Calculated properties

With BLYP, we obtain for alpha-Fe a C12 of 124.4 GPa, a C44 of 68.97 GPa and a maximum spin magnetic moment on a single atom of 2.209 μB. As measured, Fe (Im-3m) has a C12 of 140 GPa (α, 298 K), a C44 of 112 GPa (bcc, extrapolated to 0 K) and an ordered moment of 2.2 μB (for Fe, neutron scattering).

Calculations on Co in Fm-3m with PBE (remark: doubtful) yield a C12 of 172.7 GPa, a Poisson's ratio (Voigt–Reuss–Hill average) of 0.289 and a polycrystalline longitudinal sound velocity of 6.277 km/s. In experiments on it, the C12 is 160 GPa (298 K) and the Poisson's ratio is 0.337 (β (fcc), 298 K). In experiments on Co (P63/mmc), the longitudinal speed of sound is 5.73 km/s (polycrystal).

With PBE, we obtain for Ni a C12 of 157.0 GPa, a C44 of 128.1 GPa and a maximum spin magnetic moment on a single atom of 0.675 μB. In experiments on it, the C12 is 147.3 GPa (fcc), the C44 is 125 GPa (single crystal, 300 K) and the ordered moment is 0.62 μB (for Ni, neutron scattering).